Calculated properties

C3H6N8 in P-1 ((001) biaxial strain, ε = +1%) was studied in r²SCAN+D3(BJ), where its V/N equals 8.5 A^3/atom. When unstrained C3H6N8 (P-1) is measured, the volume is 8.57 Å³/atom (150 K, diffraction).
orthorhombic GeSe (+1.5% strain applied along the [010] axis) was studied in DFT-LDA, where its average electron effective mass equals 0.24 m_0.
Within DD-RSH-CAM, Rb2TaNbO6 in Imm2 (shear strain of +1.12% between the [010] and [100] directions) is found to have a theoretical minimum direct energy gap of 4.782 eV.
Within GGA-PBEsol, Zr4InBi in Cmmm is found to have a V/N of 22.3 A^3/atom.